With DFT (PBEsol), we obtain for Y2Pt3Pd3 (Pmmm, orthorhombic) a density of states within about 0.2 eV of the Fermi energy of 0.719 states/eV per atom.
With DFT (PBEsol), we obtain for ZnAl2O4 spinel (Fd-3m, cubic) (-1% uniaxial strain along [110]) an average volume per atom of 9.4 Å³/atom. Experiment gives unstrained ZnAl2O4 (Fd-3m) a volume of 9.44 Å³/atom (diffraction).
With DFT (PBEsol), we obtain for Au2AgSn (P4/mmm, tetragonal) an elastic tensor component C13 of 103.1 GPa, an elastic tensor component C33 of 170.5 GPa, an elastic tensor component C44 of 34.07 GPa and a Poisson's ratio νH in the Hill approximation of 0.404.
With PET-MAD-S 1.6 (machine-learned potential), we obtain for Ba2CuAgSb2 (P-6m2) (-2% uniaxial strain along [11-20]) an E_strained − E_unstrained of 3.115 meV per atom and a uniaxial stress (tension positive) of -1.659 GPa.